Computed values

At the r2SCAN+U+rVV10 level, rhombohedral Li3Ni4O7 (R3) shows a calculated energy gap of 0.46 eV.
At the r²SCAN level, tetragonal Sc2Co (I4/mcm) shows a volume of 18.7 Å³/atom. In the lab, it shows a volume of 19.04 Å³/atom (diffraction).